DFT-r2SCAN run on Sr3EuZr4O12 in Pm finished: volume = 13.8 Å³ per atom
DFT-r2SCAN run on Ba5GaSi2 in I4/mcm finished: magnetic moment = 0.09 μB per atom
r2SCAN+rVV10 run on HgHfS2 in P3m1 finished: volume = 25.5 Å³ per atom
DFT-r2SCAN run on Hf2ZrB6 in P6/mmm finished: states at the Fermi level per eV per atom of its element (Hf 5d) = 0.17, states at the Fermi level per eV per atom of its element (Zr 4d) = 0.19, states at the Fermi level per eV per atom of its element (B 2p) = 0.032
DFT-r2SCAN run on Rb2PbMgF6 in Fm-3m finished: volume = 17.0 Å³ per atom
DFT-r2SCAN run on BaMg2Ga in Cmcm finished: resistivity times mean free path along worst axis = 29.5 ×10⁻¹⁶ Ω m²
DFT-r2SCAN run on GdRh3B in Pm-3m finished: magnetisation = 1.00 T, spin polarisation at Fermi level = 17 %; vs expt.: saturation moment per atom 1.374 μB (cubic perovskite, ceramic, 2 K, isothermal magnetisation)
r2SCAN+U run on NaPuCl6 in Fm-3m finished: nearest neighbours (Pu–Cl) = 2.51 Å, nearest neighbours (Na–Cl) = 2.81 Å